Simulation summary

GGA-PBEsol gives Au2InSn3 (P-4m2) (remark: without LO-TO splitting) a highest phonon wavenumber at q = 0 (without LO–TO splitting) of 148 cm⁻¹.
GGA-PBEsol predicts that Pd8Te (I4/mmm) (under uniaxial strain of +2% in the [001] direction) (remark: without LO-TO splitting) has a highest phonon wavenumber at q = 0 (without LO–TO splitting) of 194 cm⁻¹.
r²SCAN gives Al5P2AsN2 (I-4m2) (under 3 GPa pressure) (remark: without LO-TO splitting) a highest phonon wavenumber at q = 0 (without LO–TO splitting) of 624 cm⁻¹.
HSE12 predicts that NbCu3 (Pm-3m) (remark: without LO-TO splitting) has a highest phonon wavenumber at q = 0 (without LO–TO splitting) of 164 cm⁻¹.
HSE predicts that CsNa2Bi (Pmmn) (-1.5% [010] uniaxial strain, lateral dimensions fixed) (remark: without LO-TO splitting) has a highest phonon wavenumber at q = 0 (without LO–TO splitting) of 184 cm⁻¹.
In the lab, unstrained In0.6Ga0.4As (alloy, F-43m) shows a highest zone-centre phonon of 255 cm⁻¹ (far-infrared reflectivity). SevenNet-l3i5 (machine-learned potential) predicts that ordered In0.6Ga0.4As (R3m) (ε_biax = +3% in the (0001) plane, all other strains zero) (remark: without LO-TO splitting) has a highest phonon wavenumber at q = 0 (without LO–TO splitting) of 216 cm⁻¹.
GGA-PBEsol predicts that InGaBAs3 (Cm) (remark: without LO-TO splitting) has a highest phonon wavenumber at q = 0 (without LO–TO splitting) of 599 cm⁻¹.
r²SCAN gives Mg3Zn2S5 (C2/m) (remark: without LO-TO splitting) a highest phonon wavenumber at q = 0 (without LO–TO splitting) of 320 cm⁻¹.
GGA-PBEsol gives Mo3Rh2Pt (P-6m2) (remark: without LO-TO splitting) a highest phonon wavenumber at q = 0 (without LO–TO splitting) of 213 cm⁻¹.
r²SCAN predicts that Cs2TlVSe4 (I-42m) (-2.25% uniaxial strain along [110], other dimensions held) (remark: without LO-TO splitting) has a highest phonon wavenumber at q = 0 (without LO–TO splitting) of 381 cm⁻¹.
CHGNet 0.3.0 (machine-learned potential) predicts that Ti3MoCuNi (I4/mmm) (ε_biax = +2% in the (110) plane, all other strains zero) (remark: without LO-TO splitting) has a highest phonon wavenumber at q = 0 (without LO–TO splitting) of 177 cm⁻¹.
MACE-MPA-0 (machine-learned potential) gives Zr8Pt2AgAu (I4/mmm) (-2.4% (100) biaxial strain) (remark: without LO-TO splitting) a highest phonon wavenumber at q = 0 (without LO–TO splitting) of 221 cm⁻¹.
HSE predicts that PdNi2Al (P4/mmm) (remark: without LO-TO splitting) has a highest phonon wavenumber at q = 0 (without LO–TO splitting) of 291 cm⁻¹.
MEAM (force field) predicts that L10 CoPt (P4/mmm) (+1% uniaxial strain along [001]) (remark: without LO-TO splitting) has a highest phonon wavenumber at q = 0 (without LO–TO splitting) of 218 cm⁻¹.
GGA-PBEsol predicts that Zn6S5Te (P3m1) (remark: without LO-TO splitting) has a highest phonon wavenumber at q = 0 (without LO–TO splitting) of 339 cm⁻¹.
GGA-PBEsol predicts that ordered Mg0.5Cd0.5Se (P-4m2) (-1.5% (100) biaxial strain) (remark: without LO-TO splitting) has a highest phonon wavenumber at q = 0 (without LO–TO splitting) of 309 cm⁻¹.